First-principles data

1. Co3MoSi5 (P3m1): r2SCAN+rVV10 volume 13.0 Å³ per atom
2. Pt4SiGe3 (Pmm2): PET-MAD-S 1.6 (machine-learned potential) volume 20.1 Å³ per atom
3. In4BiAs2Sb (C222), C222 order: GGA-PBEsol volume 32.1 Å³ per atom
4. CrPtNi6 (P4/mmm): GGA-PBEsol volume 11.1 Å³ per atom
5. C6H10Br2N2Pt (P21/c): HSE06+D3 volume 12.0 Å³ per atom; vs expt.: volume 12.18 Å³/atom (190 K, diffraction)
6. C20F14N4 (P-1), at 3 GPa: PET-MAD-S 1.6+D3(BJ) (machine-learned potential) volume 10.7 Å³ per atom
7. MnAt2 (C2/m): r2SCAN+rVV10 volume 36.2 Å³ per atom
8. beta-quartz GeO2 (P6222): GGA-PBEsol volume 16.4 Å³ per atom; vs expt.: GeO2 (P42/mnm): volume 9.26 Å³/atom (diffraction)
9. La4IrRh3Au2 (Cm): HSE06 volume 23.3 Å³ per atom
10. 3R-CaGe2 (R-3m): r²SCAN volume 23.9 Å³ per atom
11. C18H8N4O2 (P21/c): rVV10 volume 9.7 Å³ per atom; vs expt.: volume 10.16 Å³/atom (296 K, diffraction)
12. PtS6Zr2 (P-31m): HSE06+D3 volume 22.2 Å³ per atom
13. PtS8Sn2Zr (P3m1), +2% strain applied along the [1-100] axis: rev-vdW-DF2 volume 21.8 Å³ per atom
14. Al3In2N3P2 (R3m), +3% strain applied along the [0001] axis: GGA-PBEsol volume 16.0 Å³ per atom
15. HfRh4Zn2Si (P4/mmm): r²SCAN volume 13.9 Å³ per atom
16. Al3CoHf3NiPd (P-6): PET-OMat-S (machine-learned potential) volume 16.2 Å³ per atom
17. Co2NiRu (Cm): PET-OMat-S (machine-learned potential) volume 11.6 Å³ per atom
18. CdPbSe4Sn2 (Cmmm): vdW-DF-cx volume 26.6 Å³ per atom
19. AuGe2Pd8 (C2/m), biaxial ε∥ = +1.5%, (001) plane: MACE-MPA-0 (machine-learned potential) volume 15.9 Å³ per atom
20. AlCu7 (I4/mmm): SevenNet-l3i5 (machine-learned potential) volume 12.1 Å³ per atom
21. Ga4InP3Sb2 (Imm2), +0.8% strain applied along the [001] axis: SevenNet-0 (machine-learned potential) volume 25.1 Å³ per atom
22. C4H4O2 (P-1), under 1 GPa: HSE06+D3 volume 9.4 Å³ per atom; vs expt.: C4H4O2 (P-1) at ambient pressure: volume 10.77 Å³/atom (226 K, diffraction)
23. Co2IrNi2Si10 (R3m): LDA volume 13.0 Å³ per atom
24. C2H6Cd (P21/c), at 2 GPa: HSE06+D3 volume 9.2 Å³ per atom; vs expt.: C2H6Cd (P21/c) at ambient pressure: volume 11.16 Å³/atom (150 K, diffraction)